Computed values

Within BEEF-vdW, NaAlGe (P4/nmm) is found to have an atomic volume of 21.6 A^3/atom. In the lab, NaAlGe (P4/nmm) shows a volume of 21.46 Å³/atom (diffraction).

C15 TmPt2 was studied in revPBE, where its atomic volume equals 18.9 A^3/atom. In the lab, it shows a volume of 17.97 Å³/atom (diffraction).

rock-salt CeS was studied in r²SCAN, where its m_spin(Ce) equals 1.02 μB. Experiment gives it an ordered moment of 0.57 μB (cubic, for Ce, 4.2 K).

FeOCl (Pmmn) was studied in HSE06+D3, where its m_spin(Fe) equals 3.92 μB.

alpha-SeO2 was studied in HSE06, where its length of lattice vector a equals 8.593 angstrom and its cell length c equals 5.080 angstrom. Experimentally, it has a = 8.35, c = 5.08 Å (selenolite, 299 K, X-ray diffraction).

Within r²SCAN0, alpha-SrSiO3 (C2/c) is found to have a length of lattice vector a of 12.293 angstrom, a b lattice parameter of 7.124 angstrom, a cell length c of 10.845 angstrom and a beta of 111.60 °. When it is measured, a = 12.305, b = 7.129, c = 10.861 Å (single crystal, single-crystal diffraction, on the paper's own axes).

Within PBEsol, CeCu2Si2 (I4/mmm) is found to have a B0 of 129 GPa. As measured, it has a bulk modulus of 120 GPa.

Within MS2, LuCo3B2 (P6/mmm) is found to have a magnetic moment of 0.04 Bohr magnetons per atom.

orthorhombic TbMnO3 was studied in SCAN, where its formation enthalpy equals -3.05 eV per atom.

H-phase Ti2CS was studied in PBE0, where its atomic volume equals 12.2 A^3/atom. In the lab, it shows a volume of 12.49 Å³/atom (diffraction).

Within r²SCAN, Be3Al2Si6O18 (P6/mcc) (remark: of the electrons alone, at long wavelengths) is found to have a refractive index n of 1.56 and a birefringence Δn of 0.00164. In the lab, it shows a refractive index of 1.598 (beryl, at 589 nm, single tabulated index) and a size of the birefringence of 0.006 (beryl, at 589 nm, uniaxial negative).

Within rVV10, Ag2WO4 (Pnn2) is found to have an atomic volume of 13.9 A^3/atom.

Within SCAN, B32 LiIn is found to have an atomic volume of 19.6 A^3/atom. Experiment gives LiIn (Fd-3m) a volume of 19.53 Å³/atom (diffraction).

Within HSEsol, LaOs4Sb12 (Im-3) is found to have a magnetic moment of 0.04 Bohr magnetons per atom.

half-Heusler HfNiSn (F-43m) was studied in r²SCAN0, where its B0 equals 147 GPa.

Within RPBE, alpha-As2Te3 (C2/m) (remark: it relaxed far from the starting structure) is found to have a formation enthalpy of 0.01 eV per atom. Experiment gives it a formation enthalpy of -38 kJ/mol, or -0.0788 eV/atom.